First-principles data

PBEsol predicts that HfTiSi2 in Pmn21 has a volume of 16 Å³ per atom.
PBEsol gives Cs3RbLi2In2Cl12 in No. 160 a volume of 27 Å³ per atom.
SevenNet-0 (machine-learned potential) predicts that Pb4SeS3 in Pm-3m has a volume of 28 Å³ per atom.
r2SCAN gives titanium vanadium tungsten oxide (TiV2WO10) in No. 31 a volume of 16 Å³ per atom.
MACE-MPA-0 (machine-learned potential) predicts that intermetallic CoAg3 in No. 221 (remark: not the ground state) has a volume of 16 Å³ per atom.
PBE predicts that barium titanium niobium oxide (Ba2TiNbO6) in No. 123 has a volume of 14 Å³ per atom.
PBEsol predicts that zinc blende boron nitride has a volume of 6 Å³ per atom. In experiments on BN (F-43m), the volume is 5.91 Å³/atom (diffraction).
vdW-DF-cx predicts that Z-phase NbCrN has a volume of 11 Å³ per atom. Experimentally, it has a volume of 11.36 Å³/atom (diffraction).
PBEsol predicts that L21 VMn2Si has a volume of 11 Å³ per atom.
PET-OMat-S (machine-learned potential) predicts that RuPt3 in Pm-3m has a volume of 15 Å³ per atom.
r2SCAN predicts that Zr3SiO8 in No. 215 has a volume of 11 Å³ per atom.
PBEsol predicts that SiGe5C6 in No. 157 has a volume of 12 Å³ per atom.
r2SCAN gives ferroelectric lithium niobate a volume of 11 Å³ per atom. In experiments on LiNbO3 (R3c), the volume is 10.61 Å³/atom (293 K, diffraction).
RPBE predicts that rutile vanadium dioxide has a volume of 10 Å³ per atom. When it is measured, the volume is 9.77 Å³/atom (diffraction).
PBEsol gives Ca8Bi4SO in Cmmm a volume of 28 Å³ per atom.
PET-MAD-S 1.6 (machine-learned potential) predicts that ThCu2Ge2 in I4/mmm has a volume of 17 Å³ per atom.
PBE+D3(BJ) predicts that molybdenum triselenide in No. 130 has a volume of 27 Å³ per atom.
SevenNet-0 (machine-learned potential) predicts that hexagonal lanthana has a volume of 17 Å³ per atom. Measurements on La2O3 (Ia-3) find a volume of 18.62 Å³/atom (diffraction).
r2SCAN predicts that AgBiO3 in R-3 has a volume of 15 Å³ per atom. In the lab, AgBiO3 (R-3) shows a volume of 14.81 Å³/atom (diffraction).
PBEsol predicts that Al6P4SbAs in No. 8 has a volume of 22 Å³ per atom.
r²SCAN+D3(BJ) predicts that SnPtS2Se2 in No. 10 has a volume of 23 Å³ per atom.
PBEsol gives Al5GaAs6 in P31m a volume of 23 Å³ per atom.
PBE gives Si2GeO6 in C2 a volume of 14 Å³ per atom.
r2SCAN gives eta2-AlCu a volume of 14 Å³ per atom. Measurements on it find a volume of 14.03 Å³/atom (diffraction).
r2SCAN gives defect chalcopyrite cadmium indium selenide a volume of 29 Å³ per atom.
PW91 predicts that CsKY2Cd2N4 in No. 121 has a volume of 24 Å³ per atom.
PBE+D3(BJ) gives Bi2Sb2STeSe4 in No. 6 a volume of 28 Å³ per atom.
PBEsol gives magnesium cadmium mercury oxide (MgCd2Hg3O6) in No. 8 a volume of 16 Å³ per atom.
PET-MAD-S 1.6 (machine-learned potential) gives GeSiO4 in No. 4 a volume of 15 Å³ per atom.
PET-OMAD-S (machine-learned potential) gives GeSi3 in No. 160 a volume of 21 Å³ per atom.
PBEsol predicts that BaScGa8 in C2/m has a volume of 20 Å³ per atom.
LDA predicts that NaSbSeTe in No. 31 (remark: doubtful) has a volume of 28 Å³ per atom.